DFT results

1. YPo in P63/mmc, hexagonal: HSE06 hybrid DFT energy of formation -1.15 eV per atom
2. LaYSn2Sb2O12 in P31m, trigonal: TM calculated smallest direct gap 2.376 eV
3. barium gold phosphide (Ba2AuP) in R3m, rhombohedral: HSE06 hybrid DFT calculated smallest direct gap 1.457 eV, shear modulus (Hill average) 12.79 GPa, Young's modulus (Hill average) 32.66 GPa, elastic constant C11 44.38 GPa, elastic constant C12 18.15 GPa, elastic constant C13 13.89 GPa
4. 2H-germanium, (11-20)-plane biaxial strain: +4.5%: Tersoff (force field) volume 24.2 Å³ per atom [experiment: unstrained Ge (Fd-3m): volume = 22.63 Å³/atom (diffraction)]
5. Cd4Sn2S3Te3 in P3m1, trigonal, at the lattice parameters of Pb4Sn2S3Te3: HSE06 hybrid DFT (remark: doubtful: a control may not isolate what it is meant to, or may not be quite as described) calculated smallest direct gap 0.405 eV
6. In8NAs7 in R3, +3% shear strain between [1-100] and [0001]: optPBE-vdW energy relative to the unstrained cell 1.650 meV/atom, shear stress 0.687 GPa
7. SiO2 in P21: DD-PBE0 calculated smallest direct gap 10.30 eV [experiment: SiO2 (P42/mnm): optical gap = 8.75 eV (single crystal, 290 K, optical absorption threshold)]
8. cubic perovskite RbUO3: DFT (PBEsol) density 7.701 g/cm³, mean distance to the nearest neighbour 2.334 Å, lattice constant a 4.311 Å, mean distance from the Rb site to its 12 nearest neighbours 3.048 Å [experiment: a = 4.322 Å (powder, diffraction)]
9. SnMgSSe, free-standing 2D crystal, biaxially strained in plane by +1.5%: HSE06 hybrid DFT (remark: doubtful) electron affinity 4.17 eV
10. Pb3Cd3S2Se4 in P-3m1, trigonal: r2SCAN meta-GGA lowest optical phonon at the zone centre (negative if imaginary) 31.05 cm⁻¹
11. intermetallic MnCo3 in P-6m2, hexagonal, at the lattice parameters of WCo3: HSE06 hybrid DFT net moment 2.44 μB per atom [experiment: unstrained Co0.75Mn0.25 (alloy, Fm-3m): saturation moment per atom = 0.5 μB (magnetisation)]
12. scandium cobalt tin germanide (Sc2CoSnGe) in C2/m, monoclinic: DFT (PBEsol) volume 18.1 Å³ per atom